DFT results

In the lab, Mo2C (Pbcn) shows a = 4.733, b = 6.029, c = 5.205 Å (orthorhombic beta phase, 300 K, Pbcn setting, powder XRD, on the paper's own axes) and a density of 9.18 g/cm³ (orthorhombic, 298 K). According to DFT (PBEsol), orthorhombic dimolybdenum carbide has a lattice constant a of 4.703 Å, a lattice constant b of 6.007 Å, a lattice constant c of 5.174 Å, a density of 9.266 g/cm³, a mean distance to the nearest neighbour of 2.081 Å and a shortest distance between two atoms of 2.081 Å.
At the DFT (PBEsol) level, a K$_{4}$PtPd(11-20) slab in R-3m (5.4-Å-thick slab) shows an electron affinity of 1.77 eV.
According to r2SCAN meta-GGA, W substituting for Nb in NbSSe in P-3m1 (1 in 8) (remark: doubtful: it includes the strain energy of another functional's geometry) has a substitution energy of 1.03 eV.
According to DFT (PBEsol), a TaRu$_{2}$Al(110) slab in P4/mmm (6.5-Å-thick slab) has a mean distance to the nearest neighbour of 2.590 Å, a distance between the film's outermost nuclei of 4.596 Å and a shortest distance between two atoms of 2.523 Å.
At the DFT (PBEsol) level, a sheet of Ta2V2TeSe7 shows a computed band gap of 0.00 eV.
According to HSE06+D3(BJ), a phenacite-type germanium nitride(0001) slab (6.2-Å-thick slab) has a computed band gap of 2.16 eV.
At the PW91 level, a TiRuNiGa(110) slab in P4mm (4.3-Å-thick slab) (remark: doubtful: it includes the strain energy of another functional's geometry) shows a surface energy of 1.64 J/m².
At the DFT (PBEsol) level, a 2D slab of Al$_{4}$Ga$_{2}$Se$_{5}$S shows an ionization potential of 5.96 eV.
According to HSE06 hybrid DFT, a 2D slab of PbS (lead sulfide) (remark: doubtful) has an electron affinity of 4.63 eV.
Experimentally, NaCl (Fm-3m) has a surface energy of 0.3 J/m² (single crystal). According to MS2, a rock-salt sodium chloride(110) slab (12.1-Å-thick slab) (remark: doubtful: it includes the strain energy of another functional's geometry) has a surface energy of 0.35 J/m².
According to DFT (PBEsol), a rock-salt zirconium carbide(110) slab in Fm-3m (6.6-Å-thick slab) has a density of states within about 0.2 eV of the Fermi level of 0.249 states/eV per atom.
At the r²SCAN+rVV10 level, Sb on the Ta site ($\mathrm{Sb_{Ta}}$) in MoTaSe$_{2}$S$_{2}$ in P-6m2 (doped with 25% antimony) (remark: doubtful: the average over energy may be far from the value at the Fermi level itself, and can even change the other way) shows a density of states within about 0.4 eV of the Fermi level of 0.261 states/eV per atom.
According to r²SCAN+D3(BJ)-ATM, a neutral Ti vacancy (next to 6 N) in Ti6CN5 in P-1 (24-atom cell, from the pure elements) (remark: doubtful: it includes the strain energy of another functional's geometry) has a defect formation energy of 3.92 eV.
At the DFT (PBEsol) level, Co$_{3}$Cu$_{2}$AgSn$_{2}$ in Pmm2 shows a density of 9.813 g/cm³, a mean distance to the nearest neighbour of 2.556 Å, a lattice constant a of 4.318 Å, a lattice constant b of 5.600 Å, a lattice constant c of 4.543 Å and a mean distance from Cu to its 12 nearest neighbours of 2.679 Å.
As measured, AlN (P63mc) has an ionisation energy of 9.5 eV (air-exposed epitaxial film, unchanged after sputter and anneal, synchrotron ARUPS). According to HSE06@PBE, the (10-10) surface of wurtzite AlN in P63mc (5.4 Å film) has an ionization potential of 6.60 eV.
At the PET-MAD-S 1.6+D3(BJ) (machine-learned potential) level, Li$_{3}$LaCS in P3m1 shows a volume of 14.5 Å³ per atom.